First-principles data

Compound & Space group & Case & Method & Remark & Maximum zone-center phonon frequency (no LO-TO splitting) [cm-1] & measured \\
\hline
LiICl$_2$ & No. 166 & - & MACE-MPA-0 (machine-learned potential) & without LO-TO splitting & 437 & - \\
AgAu$_3$O$_2$ (silver gold oxide) & No. 166 & - & PBE+U+D3(BJ) & without LO-TO splitting & 550 & - \\
trigonal Te & P3121 & - & PET-MAD-S 1.6 (machine-learned potential) & without LO-TO splitting & 138 & highest zone-centre phonon 142 cm⁻¹ (Raman) \\
Ag$_2$PbAsI & No. 156 & -0.75% biaxial strain in the (0001) plane & DFT (PBEsol) & without LO-TO splitting & 193 & - \\
YSi$_2$TaO$_8$ & No. 119 & - & DFT (PBE) & without LO-TO splitting & 1024 & - \\
Ti$_3$AlN (titanium aluminum nitride) & No. 221 & - & DFT (PBEsol) & without LO-TO splitting & 660 & - \\
Fe$_7$Co intermetallic & No. 47 & - & EAM (force field) & without LO-TO splitting & 274 & - \\
ZrSiC$_2$ & No. 160 & - & PET-OMAD-S (machine-learned potential) & without LO-TO splitting & 756 & - \\